DFT results

Compound, Symmetry, System, Method, Result, experimental value
As4 Ca2 Cs1 Rb3 Sr2, Fmm2, under an applied pressure of 1.5 GPa, r2SCAN, lattice constant a 10.39 Å; lattice constant b 10.39 Å; lattice constant c 15.81 Å; density 3.674 g/cm³; mean distance to the nearest neighbour 3.139 Å; shortest distance from Rb to its first shell of neighbours 3.400 Å, -
O1 Ta6, C2/m, -, r2SCAN, lattice constant a 4.877 Å; lattice constant b 9.642 Å; lattice constant c 4.869 Å; density 16.06 g/cm³; mean distance to the nearest neighbour 2.172 Å; β of the conventional cell 95.75 °, -
Ba1 C1 O3, C2/m, -, HSE06, lattice constant a 7.421 Å; lattice constant b 5.295 Å; lattice constant c 8.836 Å; density 4.142 g/cm³; mean distance to the nearest neighbour 1.562 Å; β of the conventional cell 114.3 °, "Ba1 C1 O3 (witherite, Pnma): density = 4.2865 g/cm³"
Hf2 N6 Nb1 Ta3, P-6m2, -, r2SCAN, lattice constant a 3.003 Å; lattice constant c 16.75 Å; density 13.67 g/cm³; mean distance to the nearest neighbour 2.210 Å, -
fluorite-type SrCl2, Fm-3m, -, r2SCAN, lattice constant a 6.998 Å; density 3.073 g/cm³; mean distance to the nearest neighbour 3.030 Å; mean distance from Sr to its 8 nearest neighbours 3.030 Å, "a = 6.98 Å (C1 (fluorite or antifluorite type)), density = 3.05 g/cm³ (given as specific gravity)"
Ca2RhNiZn, Imm2, -, r2SCAN, lattice constant a 4.120 Å; lattice constant b 8.702 Å; lattice constant c 5.424 Å; density 5.245 g/cm³; mean distance to the nearest neighbour 2.682 Å; shortest distance from Ca to its first shell of neighbours 2.953 Å, -
Ga1 In1 P2, P3m1, uniaxially strained by -1.5% along [1-100], r2SCAN, lattice constant a 3.961 Å; lattice constant c 6.634 Å; density 4.496 g/cm³; mean distance to the nearest neighbour 2.404 Å; shortest distance from Ga to its first shell of neighbours 2.360 Å; longest distance from Ga to its first shell of neighbours 2.423 Å, -
Ge2 Si3 Sn1, P3m1, -, r2SCAN, lattice constant a 4.032 Å; lattice constant c 19.80 Å; density 4.148 g/cm³; mean distance to the nearest neighbour 2.429 Å, -
O2 W1, Fm-3m, -, r2SCAN, lattice constant a 4.903 Å; density 12.16 g/cm³; mean distance to the nearest neighbour 2.123 Å, "O2 W1 (monoclinic, P21/c): density = 10.8 g/cm³ (298 K)"
ZnTa2O6, P42/mnm, -, r2SCAN, lattice constant a 4.739 Å; lattice constant c 9.189 Å; density 8.420 g/cm³; mean distance to the nearest neighbour 1.993 Å, -
Ba2 Cu3 S5, Cmmm, +3% biaxial strain parallel to (001), PBEsol, lattice constant a 4.720 Å; lattice constant b 24.10 Å; lattice constant c 4.216 Å; density 4.332 g/cm³; mean distance to the nearest neighbour 2.439 Å; shortest distance from S to its first shell of neighbours 2.217 Å, -
Ca1 In1 Sn4, C2/m, -, PBEsol, lattice constant a 8.106 Å; lattice constant b 10.29 Å; lattice constant c 4.733 Å; density 6.520 g/cm³; mean distance to the nearest neighbour 3.096 Å; mean distance from Ca to its 14 nearest neighbours 3.496 Å, -
Rh4 W1, I4/mmm, -, r2SCAN, lattice constant a 2.718 Å; lattice constant c 19.16 Å; density 13.96 g/cm³; mean distance to the nearest neighbour 2.677 Å, -
catangasite (Ca3Ga3Si2TaO14), -, -, r2SCAN, lattice constant a 8.105 Å; lattice constant c 4.978 Å; density 4.635 g/cm³; mean distance to the nearest neighbour 1.818 Å, "a = 8.098, c = 4.977 Å (single crystal, 100 K, single-crystal X-ray diffraction), density = 4.63 g/cm³ (langasite type, single crystal, 298 K)"
Ga1 Ni4 Zr1, F-43m, -, r2SCAN, lattice constant a 6.731 Å; density 8.620 g/cm³; mean distance to the nearest neighbour 2.509 Å, -
As1 I6 Li2 Tl1, R-3, uniaxially strained by -1% along [0001], r2SCAN, lattice constant a 7.378 Å; lattice constant c 24.05 Å; density 4.634 g/cm³; mean distance to the nearest neighbour 2.957 Å; shortest distance from As to its first shell of neighbours 2.883 Å; longest distance from As to its first shell of neighbours 2.883 Å, -